First-principles data

With PBE, we obtain for Ba2SrTi3O9 in P4/mmm (-1% uniaxial strain along [001]) a cell parameter a of 4.003 angstrom, a unit-cell parameter c of 11.86 angstrom, a theoretical density of 5.681 g/cm^3, an avg. NN distance rNN of 2.147 angstrom, a minimum first-shell distance around O of 1.929 angstrom and a maximum first-shell bond length around oxygen of 2.003 angstrom.

Calculations on Ba2ZrSnO6 in P4/mmm with PBEsol yield a cell parameter a of 4.175 angstrom, a unit-cell parameter c of 8.278 angstrom, a theoretical density of 6.682 g/cm^3, an avg. NN distance rNN of 2.243 angstrom, a minimum first-shell distance around Zr of 2.087 angstrom and a maximum first-shell bond length around zirconium of 2.088 angstrom.

With PBE, we obtain for ErMn8Si3 in C2/c a cell parameter a of 6.327 angstrom, a unit-cell edge length b of 13.87 angstrom, a unit-cell parameter c of 7.504 angstrom and a cell angle beta (conventional cell) of 112.8 degrees.

Calculations on Ti8Al4CN3 in P2/m (+1% biaxial strain parallel to (001)) with PBE yield a cell parameter a of 5.274 angstrom, a unit-cell edge length b of 3.045 angstrom, a unit-cell parameter c of 13.58 angstrom, a theoretical density of 4.148 g/cm^3, an avg. NN distance rNN of 2.284 angstrom and a minimum first-shell distance around N of 2.095 angstrom.

Calculations on Mn2Sb2O5 in P-3m1 with rev-vdW-DF2 yield a cell parameter a of 3.349 angstrom, a unit-cell parameter c of 12.65 angstrom, a theoretical density of 5.857 g/cm^3 and an avg. NN distance rNN of 2.213 angstrom.

Calculations on CdAuP3 in C2/m (-1% biaxial strain parallel to (010)) with PBEsol yield a cell parameter a of 6.209 angstrom, a unit-cell edge length b of 14.87 angstrom, a unit-cell parameter c of 4.799 angstrom, a theoretical density of 6.836 g/cm^3, an avg. NN distance rNN of 2.318 angstrom and a minimum first-shell distance around P of 2.199 angstrom.

Calculations on BaAl2ZrO6 in R32 (external pressure of 12 GPa) with PBE yield a cell parameter a of 5.300 angstrom, a unit-cell parameter c of 12.95 angstrom, a theoretical density of 5.986 g/cm^3, an avg. NN distance rNN of 1.978 angstrom, a minimum first-shell distance around Ba of 2.474 angstrom and a maximum first-shell bond length around barium of 2.827 angstrom.

With PBEsol, we obtain for monoclinic sodium hydroxide (uniaxially strained by +3% along [010]) a cell parameter a of 3.394 angstrom, a unit-cell edge length b of 3.481 angstrom, a unit-cell parameter c of 5.653 angstrom, a theoretical density of 2.078 g/cm^3, an avg. NN distance rNN of 1.423 angstrom and a minimum first-shell distance around Na of 2.303 angstrom. In experiments on unstrained NaOH (Cmcm), the density is 2.03 g/cm³.

Calculations on MgCdZn2O4 in P3m1 with PBEsol yield a cell parameter a of 3.316 angstrom, a unit-cell parameter c of 10.82 angstrom, a theoretical density of 5.343 g/cm^3, an avg. NN distance rNN of 1.991 angstrom, a minimum first-shell distance around Cd of 2.145 angstrom and a maximum first-shell bond length around cadmium of 2.215 angstrom.

With PBEsol, we obtain for wurtzite indium phosphide in P63mc (uniaxially strained by +0.8% along [1-100]) a cell parameter a of 4.172 angstrom, a unit-cell parameter c of 6.800 angstrom, a theoretical density of 4.751 g/cm^3, an avg. NN distance rNN of 2.546 angstrom, a minimum first-shell distance around P of 2.546 angstrom and a maximum first-shell bond length around phosphorus of 2.552 angstrom. In experiments on InP (P63mc), a = 4.142, c = 6.801 Å (nanostructure, X-ray diffraction). In experiments on unstrained InP (F-43m), the density is 4.81 g/cm³.

Calculations on W3MoO12 in I4mm (uniaxially strained by +2% along [110]) with LDA yield a cell parameter a of 7.530 angstrom, a unit-cell parameter c of 7.750 angstrom, a theoretical density of 6.347 g/cm^3, an avg. NN distance rNN of 1.829 angstrom, a minimum first-shell distance around W of 1.760 angstrom and a maximum first-shell bond length around tungsten of 2.097 angstrom.

With r2SCAN, we obtain for Nb4CN2 in I4/mmm a cell parameter a of 4.421 angstrom, a unit-cell parameter c of 8.704 angstrom, a theoretical density of 8.035 g/cm^3 and an avg. NN distance rNN of 2.150 angstrom.